{"compound": "ScAlO3 (scandium orthoaluminate)", "space_group": "Pm-3m", "experiment": "ScAlO3 (Pnma): volume = 9.30 Å³/atom (293 K, diffraction)", "method": "DFT-r2SCAN", "volume [Å³ per atom]": 9.4}
{"compound": "Ba3Ge2Se7", "space_group": "P2_1/c", "method": "r2SCAN+rVV10", "net magnetic moment [μB per atom]": 0.00}
{"compound": "lithium niobium vanadium oxide Li3Nb4VO12", "space_group": "P1", "method": "DFT-r2SCAN", "largest atomic moment [μB]": 1.84, "magnetisation [T]": 0.11, "size of the spin polarisation at Fermi level [%]": 83, "lead of parallel spins over the best other order [meV per magnetic atom]": 6}
{"compound": "MnNi6Al intermetallic", "space_group": "P4/mmm", "method": "DFT-r2SCAN", "energy above competing phases [meV/atom]": 11, "states at Fermi level [per eV per atom]": 0.53}
{"compound": "manganese arsenide Mn3As2", "space_group": "C2/m", "method": "DFT-r2SCAN", "remark": "the magnetic order is undecided", "largest atomic moment [μB]": 4.09, "magnetisation [T]": 0.00, "size of the spin polarisation at Fermi level [%]": 0.00, "lead of parallel spins over the best other order [meV per magnetic atom]": -109}
{"compound": "Zr2MnIr3 intermetallic", "space_group": "R-3m", "method": "DFT-r2SCAN", "volume [Å³ per atom]": 16.5}
{"compound": "NaBa3Mg8P8O32", "space_group": "P-1", "method": "r2SCAN0", "theoretical band gap [eV]": 0.00}
{"compound": "SnZn2GeN4", "space_group": "Pmn2_1", "method": "derived from a search for surface states (r2SCAN)", "share of the crystal's semilocal gap that the face keeps [%]": 91}
{"compound": "manganese zirconium oxide MnZrO3", "space_group": "R-3", "method": "r2SCAN+U", "density [g/cm³]": 5.23, "energy above competing phases [meV/atom]": 40}
{"compound": "(01-18) Sm-type elemental gadolinium surface", "experiment": "Gd (P63/mmc): work function = 3.07 eV (thermionic)", "method": "DFT-r2SCAN", "work function [eV]": 3.12}
{"compound": "BaGa2GeS6 (BGGS)", "space_group": "P1", "method": "HSE06+D3", "formation energy [eV per atom]": -1.13}
{"compound": "lead protactinium oxide Pb2Pa2O7", "space_group": "Cc", "method": "DFT-r2SCAN", "net magnetic moment [μB per atom]": 0.00}
{"compound": "zirconium titanium nitride ZrTi2N4", "space_group": "Cmcm", "method": "DFT-r2SCAN", "bulk modulus [GPa]": 260}
{"compound": "Hf4Re3Al intermetallic", "space_group": "Pmmm", "system": "(111) facet", "method": "DFT-r2SCAN", "work function [eV]": 4.00}
{"compound": "Tl2SnSe5", "space_group": "I4/mcm", "system": "(100) surface", "method": "r2SCAN+rVV10", "surface energy [J/m²]": 0.31}
{"compound": "aluminum carbide Al32C", "space_group": "Pm-3m", "system": "nonmagnetic calculation", "method": "DFT-r2SCAN", "density [g/cm³]": 2.82, "cohesive energy [eV/atom]": 3.67, "states at Fermi level [per eV per atom]": 0.377}
{"compound": "Cu6ZnAl3", "space_group": "P21/m", "system": "(10-1) surface, slab: large", "method": "BEEF-vdW, on RPBE's structures", "adsorption energy of S by BEEF-vdW [eV]": -1.47}
{"compound": "manganese iron germanide MnFeGe", "space_group": "P3m1", "method": "DFT-r2SCAN", "formation energy [eV per atom]": -0.04}
{"compound": "bismuth scandium gallium oxide Bi17Sc6GaO36", "space_group": "P1", "method": "r2SCANh", "net magnetic moment [μB per atom]": 0.00}
{"compound": "GaInCuLiTe4", "space_group": "I-4", "method": "DFT-HSE06", "theoretical band gap [eV]": 1.70}
{"compound": "copper beryllium indium sulfide CuBe2InS4", "space_group": "I-42m", "method": "DFT-r2SCAN", "shear modulus [GPa]": 42, "Young's modulus [GPa]": 109}
{"compound": "Ta3Te4S2", "space_group": "C2/m", "method": "r2SCAN+rVV10", "net magnetic moment [μB per atom]": 0.00}
{"compound": "Mg2GeSe4", "space_group": "Pnma", "method": "the study of doping limits (r2SCAN+rVV10, against HSE06's band edges)", "n-type doping limit below the conduction-band bottom [eV]": 0.29, "p-type doping limit above the valence-band top [eV]": 0.18, "lower doping limit [eV]": 0.18}
{"compound": "MgO", "space_group": "Fm-3m", "experiment": "formation enthalpy = -601 kJ/mol (cubic)", "method": "r2SCAN+U", "formation energy [eV per atom]": -3.05}
{"compound": "dysprosium indium selenide Dy2InSe", "space_group": "P6_3/mmc", "method": "DFT-r2SCAN", "shear modulus [GPa]": 34, "Young's modulus [GPa]": 88}
{"compound": "BaGe3SiO9", "space_group": "P-6c2", "method": "DFT-r2SCAN", "shear modulus [GPa]": 61, "Young's modulus [GPa]": 158}
{"compound": "manganese vanadium oxide Mn2VO5", "space_group": "Pnma", "method": "r2SCAN+rVV10", "density [g/cm³]": 4.19, "energy above competing phases [meV/atom]": 37, "cohesive energy [eV/atom]": 5.57}
{"compound": "sigma-Ni2P2O7", "space_group": "P21/c", "system": "(011) surface", "method": "r2SCAN+U", "surface energy [J/m²]": 0.76}
{"compound": "copper gallium oxide Cu3GaO6", "space_group": "Cmmm", "method": "DFT-r2SCAN", "net magnetic moment [μB per atom]": 0.00}
{"compound": "Sc6Os7Al16", "space_group": "Fm-3m", "method": "DFT-r2SCAN", "shear modulus [GPa]": 86, "Young's modulus [GPa]": 217}
{"compound": "zinc tungsten molybdenum nitride Zn17W18MoN36", "space_group": "P-3m1", "method": "DFT-r2SCAN", "shear modulus [GPa]": 126, "Young's modulus [GPa]": 329}
{"compound": "Rh3BSb", "space_group": "P-1", "method": "DFT-r2SCAN", "shear modulus [GPa]": 72, "Young's modulus [GPa]": 193}